Simulation summary

At the MACE-MPA-0 (machine-learned potential) level, Co4 Hf4 Si7 (space group I4/mmm, #139) shows a volume of 13.8 Å3/atom. According to DFT (LDA), a two-dimensional crystal of Ge1 Se2 Sn1 (isotropic in-plane strain of +3.6%) has an electron effective mass m* of 0.17 m_0. According to PBE+D3(BJ), Au1 Br2 F2 Sb1 (space group P4mm, #99) has a volume of 21.4 Å3/atom. According to B3PW91, Ge1 Si6 Sn1 (space group P-42m, #111) has a theoretical bandgap energy of 1.17 eV. At the DFT (LDA) level, In1 N4 Sc3 (space group Cmmm, #65) (uniaxially strained by -1% along [001]) shows a hole eff. mass (directional harmonic avg.) of 0.364 m_0. According to DFT (PBEsol), Al1 Ga2 O6 Sc1 (space group R3, #146) has a heat of formation of -2.64 eV per atom. According to MACE-MPA-0 (machine-learned potential), L21 MnPd2Sb (uniaxially strained by +0.8% along [001]) has an E_strain of 0.036 meV atom⁻¹ and an applied uniaxial stress (σ > 0 for tension) of 0.089 GPa. According to MACE-MPA-0 (machine-learned potential), Cu1 Mg5 O6 (space group C2/m, #12) (remark: without LO-TO splitting) has a highest Γ-point phonon frequency of 528 cm⁻¹. According to WC, a two-dimensional crystal of Hf2 Se6 V1 (isotropic in-plane strain of -0.5%) has an E_vac − EF of 5.50 eV. At the DFT (PBEsol) level, zinc-blende aluminum antimonide (biaxially strained by +2.4% in the (111) plane) shows a min. optical phonon freq. at Γ (imag. as negative) of 296.4 cm⁻¹. According to DFT (PBEsol), Cu4 Ni3 (space group C2/m, #12) has a maximum local spin moment of 0.124 Bohr magnetons. According to rigid-ion Morse (force field), MgZn2O3 (space group Cc) (-3% uniaxial strain along [001]) has an E_strain of 2.942 meV atom⁻¹ and an applied uniaxial stress (σ > 0 for tension) of -2.476 GPa. According to PET-OMat-S (machine-learned potential), Ta3W3Al2C4 (space group P-3m1) has a bulk elastic modulus of 223 GPa. According to HSEsol, Al1 La1 O6 Y2 (space group P3m1, #156) has a theoretical bandgap energy of 4.61 eV. At the DFT (r2SCAN) level, C2 Mo1 V1 (space group Pmma, #51) shows an electronic density of states near the Fermi level (within about 0.2 eV) of 0.603 states/eV per atom. At the PW91 level, Hf3 N4 Zr1 (space group Cmmm, #65) (at the lattice parameters of Hf3TiN4) shows an electronic density of states near the Fermi level (within about 0.2 eV) of 0.300 states/eV per atom. At the DFT (PBEsol) level, a two-dimensional crystal of aluminum thiophosphate (at the lattice parameters of CrPS4) shows an average nearest-neighbor distance of 2.107 Å, a thickness t measured between outermost atomic centres of 3.700 Å and an average of the 6 shortest interatomic distances from the Al site of 2.420 Å. According to DFT (PBEsol), C1 N4 Si2 (space group Aea2, #41) (biaxially strained by -1.2% in the (001) plane) has a unit-cell parameter a of 5.442 Å, a b of 13.84 Å, a cell parameter along the c axis of 4.887 Å, a calculated density of 2.241 g/cm3, an average nearest-neighbor distance of 1.493 Å and a minimum first-shell distance around Si of 1.689 Å. In the lab, C1 N4 Si2 (Aea2) shows a = 5.44, b = 13.58, c = 4.81 Å (powder, diffraction, on the paper's own axes). According to MACE-MPA-0 (machine-learned potential), Ba2 O6 Ti1 Zr1 (space group P4/mmm, #123) (applied [001]–[100] shear of +1.5%) has an E_strain of 0.906 meV atom⁻¹ and a shear stress of 1.361 GPa. At the DFT (PBEsol) level, In1 N2 Y1 (space group P4/mmm, #123) shows a heat of formation of -0.84 eV per atom. At the DFT (r2SCAN) level, Cd4As2Se (space group P-6m2) (remark: doubtful) shows a volume of 29.6 Å3/atom. At the DFT (PBE) level, Ba2 O6 Ta1 Ti1 (space group P4/mmm, #123) (at the lattice parameters of Ba2HfTaO6) shows a total magnetic moment per atom of 0.06 μB per atom. At the DFT (PBEsol) level, Ba2 O6 Pb1 Ti1 (space group Amm2, #38) (biaxially strained by +2.4% in the (100) plane) (remark: doubtful) shows an electron effective mass m* of 0.88 m_0. At the MACE-MPA-0 (machine-learned potential) level, Ba3 P2 Se1 Zn1 (space group P4/mmm, #123) shows a min. optical phonon freq. at Γ (imag. as negative) of 39.77 cm⁻¹. At the DFT (LDA) level, TiHfCN (space group R3m) (+2.25% shear strain between [1-100] and [0001]) shows an electronic density of states near the Fermi level (within about 0.2 eV) of 0.300 states/eV per atom and an average vF of 6.588 10⁵ m/s. According to DFT (LDA), Nb1 O4 V1 (space group Cmmm, #65) has a total magnetic moment per atom of 0.31 μB per atom. At the DFT (r2SCAN) level, C1 N2 Nb4 Ta2 (space group C2, #5) (uniaxially strained by +1% along [001]) shows a theoretical bandgap energy of 0.00 eV. According to HSE03, Hf1 O6 Pb1 Sn1 Ti1 (space group F-43m, #216) (under 3 GPa pressure) (remark: doubtful: the step to a band edge, which was taken from another method's bands, may not hold here) has a theoretical bandgap energy of 3.22 eV. According to DFT (PBEsol), titanium aluminide (space group C2/m, #12) has a unit-cell parameter a of 9.988 Å, a b of 2.935 Å, a cell parameter along the c axis of 4.738 Å, a calculated density of 3.921 g/cm3, an average nearest-neighbor distance of 2.738 Å and a conventional-cell β of 114.1 degrees. Experimentally, TiAl (P4/mmm) has a density of 3.91 g/cm³. According to DFT (PBEsol), Bi2O2S (space group I4/mmm) has a theoretical bandgap energy of 0.76 eV. According to DFT (LDA), Au1 Na2 (space group I4/mcm, #140) has a volume of 23.2 Å3/atom. When Au1 Na2 (I4/mcm) is measured, the volume is 25.31 Å³/atom (diffraction). According to DFT (PBEsol), tetrataenite (NiFe) (uniaxially strained by +1% along [100]) has a cell parameter along the c axis of 3.515 Å, a calculated density of 8.796 g/cm3, an average nearest-neighbor distance of 2.469 Å, a minimum first-shell distance around Ni of 2.469 Å and a first-shell Ni bond distance (max.) of 2.492 Å. Experiment gives unstrained NiFe (tetrataenite, P4/mmm) a = 2.533, c = 3.582 Å (X-ray diffraction) and a density of 8.275 g/cm³ (calculated from cell).